Crystal; Symmetry; System; Theory; Result; experiment
ordered Cd0.2Hg0.8Se0.2Te0.8; No. 160; -; optB88-vdW; volume 36.1 Å³ per atom; -
theta-Al2O3; No. 12; (001) in-plane biaxial strain of +1%; PBEsol; volume 9.6 Å³ per atom; unstrained Al2O3 (C2/m): volume = 9.37 Å³/atom (diffraction)
CsNdS2; P63/mmc; at 2 GPa; PBEsol; magnetic moment 0.75 μB per atom; -
HgZn3S4; P-43m; -; PET-OMat-S (machine-learned potential); formation energy -0.63 eV per atom; -
HgCd2SeTeS; No. 5; -; HSE06; computed band gap 0.96 eV; -
ordered LiScS0.5Te1.5; No. 5; in the Li2In2STe3 lattice; r2SCAN; computed band gap 1.91 eV; -
Zn2Mg4S3Se3; No. 156; in the Cd4Zn2S3Se3 lattice; HSE06+BSE; refractive index at 589 nm with excitons 2.479; -
Sr3La4O9; R3; -; PBEsol; volume 18.2 Å³ per atom; -